Simulation summary

Compound & Space group & Method & Remark & Result & measured \\
\hline
w-BN & P63mc & BLYP & - & volume per atom 6.2 Å³/atom & BN (F-43m): volume = 5.91 Å³/atom (diffraction) \\
Sb$_3$ScSe$_2$S$_2$Te$_2$ & Cm & r2SCAN+D3(BJ)+SOC & doubtful: it includes the strain energy of another functional's geometry & heat of formation -0.68 eV/atom & - \\